{"compound": "tr3-CaSi2", "system": "+2.4% uniaxial deformation along [11-20]", "method": "PBE", "DOS within ~0.2 eV of E_F [states/eV per atom]": 0.232, "mean Fermi speed [10⁵ m/s]": 4.196, "isotropically averaged Drude plasma energy [eV]": 2.466, "mean ρ_0 × λ over crystal directions [10⁻¹⁶ Ω m²]": 41.16}
{"compound": "cadmium lead tin selenide (CdPbSnSe3)", "space_group": "P3m1", "system": "constrained to the MgPbSnSe3 lattice", "method": "PBEsol", "DOS within ~0.2 eV of E_F [states/eV per atom]": 0.021}
{"compound": "L10 NiCu", "space_group": "P4/mmm", "method": "AM05", "remark": "doubtful", "DOS within ~0.2 eV of E_F [states/eV per atom]": 1.130}
{"compound": "rock-salt ZrN", "space_group": "Fm-3m", "method": "PBEsol", "DOS within ~0.2 eV of E_F [states/eV per atom]": 0.326, "mean Fermi speed [10⁵ m/s]": 10.38, "isotropically averaged Drude plasma energy [eV]": 8.936, "mean ρ_0 × λ over crystal directions [10⁻¹⁶ Ω m²]": 6.548, "experiment": "ZrN (Fm-3m): plasma energy = 7.66 eV (film, 295 K, Drude-Lorentz fit to published optical spectra)"}
{"compound": "TaMo2 intermetallic", "space_group": "Fmmm", "method": "LDA", "DOS within ~0.2 eV of E_F [states/eV per atom]": 0.494, "mean Fermi speed [10⁵ m/s]": 8.130}
{"compound": "B1 TiC", "system": "-1% uniaxial deformation along [111]", "method": "PW91", "DOS within ~0.2 eV of E_F [states/eV per atom]": 0.146}
{"compound": "sodium aluminum silicide (NaAlSi)", "space_group": "P4/nmm", "system": "+2% (001) biaxial strain, out-of-plane dimension fixed", "method": "PBE+D3(BJ)", "DOS within ~0.2 eV of E_F [states/eV per atom]": 0.137, "elastic strain energy [meV atom⁻¹]": 5.932, "mean in-plane stress (negative in compression) [GPa]": 2.311}
{"compound": "RuAl intermetallic", "space_group": "P-6m2", "method": "r2SCAN", "DOS within ~0.2 eV of E_F [states/eV per atom]": 0.457, "mean Fermi speed [10⁵ m/s]": 7.095, "isotropically averaged Drude plasma energy [eV]": 7.377, "Drude ħω_p (ab-plane component) [eV]": 5.288, "Drude plasma energy ħω_p along the c axis [eV]": 10.36, "mean ρ_0 × λ over crystal directions [10⁻¹⁶ Ω m²]": 8.057}
{"compound": "PdBi intermetallic", "space_group": "P6_3/mmc", "method": "WC", "DOS within ~0.2 eV of E_F [states/eV per atom]": 0.477, "mean Fermi speed [10⁵ m/s]": 8.335}
{"compound": "SnGe", "space_group": "P63mc", "method": "r2SCAN", "DOS within ~0.2 eV of E_F [states/eV per atom]": 0.017}
{"compound": "Ge3Sn", "space_group": "P-4m2", "method": "PBEsol", "remark": "doubtful", "DOS within ~0.2 eV of E_F [states/eV per atom]": 0.057}
{"compound": "α-Pt2Si", "system": "+1% (001) biaxial strain, out-of-plane dimension fixed", "method": "PBEsol", "DOS within ~0.2 eV of E_F [states/eV per atom]": 0.265, "mean Fermi speed [10⁵ m/s]": 9.972, "isotropically averaged Drude plasma energy [eV]": 7.157, "Drude ħω_p (ab-plane component) [eV]": 6.005, "Drude plasma energy ħω_p along the c axis [eV]": 9.031, "mean ρ_0 × λ over crystal directions [10⁻¹⁶ Ω m²]": 10.74}
{"compound": "HfZn3 intermetallic", "space_group": "I4/mmm", "system": "constrained to the HfAl3 lattice", "method": "PBEsol", "DOS within ~0.2 eV of E_F [states/eV per atom]": 0.892, "mean Fermi speed [10⁵ m/s]": 4.351, "isotropically averaged Drude plasma energy [eV]": 5.973, "Drude ħω_p (ab-plane component) [eV]": 5.872, "Drude plasma energy ħω_p along the c axis [eV]": 6.171, "mean ρ_0 × λ over crystal directions [10⁻¹⁶ Ω m²]": 7.730}
{"compound": "antiperovskite La3InN", "space_group": "Pm-3m", "method": "PBE", "DOS within ~0.2 eV of E_F [states/eV per atom]": 0.526}
{"compound": "Rh", "system": "under 15 GPa", "method": "r2SCAN", "DOS within ~0.2 eV of E_F [states/eV per atom]": 1.153, "mean Fermi speed [10⁵ m/s]": 6.742}
{"compound": "LiCu2Al intermetallic", "space_group": "Fm-3m", "method": "LDA", "DOS within ~0.2 eV of E_F [states/eV per atom]": 0.267, "mean Fermi speed [10⁵ m/s]": 11.18, "G_H [GPa]": 48.86, "E_VRH [GPa]": 127.2, "single-crystal elastic constant C11 [GPa]": 131.7, "single-crystal elastic constant C12 [GPa]": 94.11}
{"compound": "TiWMoAl intermetallic", "space_group": "F-43m", "method": "r2SCAN", "DOS within ~0.2 eV of E_F [states/eV per atom]": 0.984, "mean Fermi speed [10⁵ m/s]": 2.592, "G_H [GPa]": 48.91, "E_VRH [GPa]": 135.8, "single-crystal elastic constant C11 [GPa]": 221.6, "single-crystal elastic constant C12 [GPa]": 194.4}
{"compound": "AuIn2Sn intermetallic", "space_group": "P-6m2", "system": "constrained to the AuAg2Sn lattice", "method": "r2SCAN", "DOS within ~0.2 eV of E_F [states/eV per atom]": 0.339, "isotropically averaged Drude plasma energy [eV]": 9.732, "Drude ħω_p (ab-plane component) [eV]": 9.666, "Drude plasma energy ħω_p along the c axis [eV]": 9.863, "mean ρ_0 × λ over crystal directions [10⁻¹⁶ Ω m²]": 7.800, "basal-plane ρλ [10⁻¹⁶ Ω m²]": 7.945}
{"compound": "Ag", "system": "+3% [110]/[001] shear strain", "method": "r2SCAN", "DOS within ~0.2 eV of E_F [states/eV per atom]": 0.256, "mean Fermi speed [10⁵ m/s]": 14.69, "isotropically averaged Drude plasma energy [eV]": 9.329, "mean ρ_0 × λ over crystal directions [10⁻¹⁶ Ω m²]": 8.521, "τ_shear [GPa]": 0.787, "experiment": "unstrained Ag (Fm-3m): plasma energy = 9.02 eV (Drude fit to optical data)"}
{"compound": "BaCd intermetallic", "space_group": "Pm-3m", "method": "LDA", "DOS within ~0.2 eV of E_F [states/eV per atom]": 0.708, "mean Fermi speed [10⁵ m/s]": 6.338}
{"compound": "TaW3 intermetallic", "space_group": "Pm-3m", "method": "r2SCAN", "DOS within ~0.2 eV of E_F [states/eV per atom]": 1.289, "mean Fermi speed [10⁵ m/s]": 3.622, "isotropically averaged Drude plasma energy [eV]": 6.788, "mean ρ_0 × λ over crystal directions [10⁻¹⁶ Ω m²]": 5.565}
{"compound": "AlB2-type ZrB2", "space_group": "P6/mmm", "method": "PBE+SOC", "DOS within ~0.2 eV of E_F [states/eV per atom]": 0.106}
{"compound": "Pd2AgSn intermetallic", "space_group": "P-6m2", "system": "constrained to the Au2AgSn lattice", "method": "PBE", "DOS within ~0.2 eV of E_F [states/eV per atom]": 0.358, "mean Fermi speed [10⁵ m/s]": 6.764}
{"compound": "ruthenium selenide (RuSe2)", "space_group": "P4_2/mnm", "method": "r2SCAN", "DOS within ~0.2 eV of E_F [states/eV per atom]": 0.450}
{"compound": "Ti2CS", "space_group": "P6_3/mmc", "method": "PBEsol", "DOS within ~0.2 eV of E_F [states/eV per atom]": 0.238}
{"compound": "lutetium ruthenium silicide (LuRu2Si2)", "space_group": "I4/mmm", "method": "PBE", "DOS within ~0.2 eV of E_F [states/eV per atom]": 0.499}
{"compound": "phi-AgIn2", "space_group": "I4/mcm", "system": "at 1 GPa", "method": "WC+SOC", "DOS within ~0.2 eV of E_F [states/eV per atom]": 0.385}
{"compound": "TiP-type ZrAs", "system": "(0001) biaxial strain, ε = +2.4%", "method": "PBE", "DOS within ~0.2 eV of E_F [states/eV per atom]": 0.338}
{"compound": "strontium copper phosphide (SrCuP)", "space_group": "P6_3/mmc", "system": "constrained to the CaCuP lattice", "method": "PBEsol", "remark": "doubtful", "DOS within ~0.2 eV of E_F [states/eV per atom]": 0.066}
{"compound": "tantalum phosphide (TaP)", "space_group": "P-6m2", "method": "SCAN", "DOS within ~0.2 eV of E_F [states/eV per atom]": 0.148}
{"compound": "rocksalt ZrC", "space_group": "Fm-3m", "method": "r2SCAN", "DOS within ~0.2 eV of E_F [states/eV per atom]": 0.133, "isotropically averaged Drude plasma energy [eV]": 3.223, "mean ρ_0 × λ over crystal directions [10⁻¹⁶ Ω m²]": 32.47}
{"compound": "TiAl intermetallic", "space_group": "P-3m1", "method": "r2SCAN", "DOS within ~0.2 eV of E_F [states/eV per atom]": 0.693, "mean Fermi speed [10⁵ m/s]": 4.049}